DFT results

rhombohedral Bi3SbTe6 (#166)
functional: r²SCAN+rVV10
interlayer sliding barrier: 2.89 meV Å⁻²
interlayer sliding barrier (at the harder gap if there are two): 2.89 meV Å⁻²

reidite-type HfSiO4
functional: r²SCAN
cell volume per atom: 9.7 Å³/atom
experiment: HfSiO4 (I41/amd): volume = 10.73 Å³/atom (diffraction)

monoclinic Al4Si2C5 (#15)
functional: r²SCAN
formation enthalpy: -0.22 eV per atom

rhombohedral CrSn6Ge6Te13(11-20) surface (#146)
functional: r²SCAN
surface energy σ: 0.24 J m-2

orthorhombic Ac3TaO7 (#63)
functional: r²SCAN+rVV10
formation enthalpy: -3.63 eV per atom

orthorhombic ordered In0.2Al0.8N (#36)
functional: r²SCAN
formation enthalpy: -1.30 eV per atom

trigonal CrRu12Ge10As (#143)
functional: HSE06
theoretical bandgap energy: 0.37 eV

orthorhombic Ge3SeS2 (#62)
functional: r²SCAN+rVV10
formation enthalpy: -0.26 eV per atom

hexagonal AlW3N6 (#193)
functional: r²SCAN
total magnetic moment per atom: 0.00 μB/atom

rhombohedral CsNi6Ir3In8Sb2 (#166)
functional: r²SCAN+rVV10
theoretical density: 9.09 g/cc
decomposition energy (negative if stable): 88 meV atom⁻¹
energy of cohesion: 4.17 eV per atom
N(E_F): 0.62 per eV per atom

cubic Mg27Te17Se6S4 (#216)
functional: r²SCAN+rVV10
total magnetic moment per atom: 0.00 μB/atom

hexagonal K5LiCa3Ge6As12 (#189)
functional: r²SCAN
theoretical bandgap energy: 0.00 eV